HgBeSi<sub>2</sub>N<sub>4</sub> (I-4, No. 82) / DFT (r2SCAN) / E<sub>f</sub>: -0.68 eV per atom
Ca2AlTaO6 (P21/c) / r2SCANh / static dielectric constant ε<sub>0</sub>: 20.8; vs experiment: Ca(Al0.5Ta0.5)O3 (alloy, perovskite, P21/c): static permittivity = 20 (ceramic, microwave frequency)
A15 V<sub>3</sub>Pt, (210)-oriented surface / DFT (r2SCAN) / surface energy σ: 2.71 J/m²
ZrNbSi (I4/mmm) / DFT-PBEsol / V/N: 17.7 A^3/atom
Ni<sub>2</sub>MnGa (I4/mmm, No. 139), (213)-oriented surface / DFT (r2SCAN) / workfunction: 4.38 eV
Fe<sub>7</sub>Pt (Im-3m, No. 229) / r2SCAN+DMFT at 600 K with a fixed double counting, paramagnetic, from the conductivity under 0.5 eV / plasma energy from the DMFT conductivity integrated up to 0.5 eV: 5.28 eV
iridium monosilicide (P2<sub>1</sub>3, No. 198), (210)-oriented surface / DFT (r2SCAN) / workfunction: 4.98 eV; vs experiment: IrSi (Pnma): work function = 5.08 eV (photoemission in UHV)
chalcopyrite copper aluminum telluride, gap: HSE06, wavelength: 1550, thickness: 500 / r2SCAN with independent particles and HSE06's gap, where absorption reaches 1 per μm / photon energy at α = 1 × 10⁴ cm⁻¹: 2.46 eV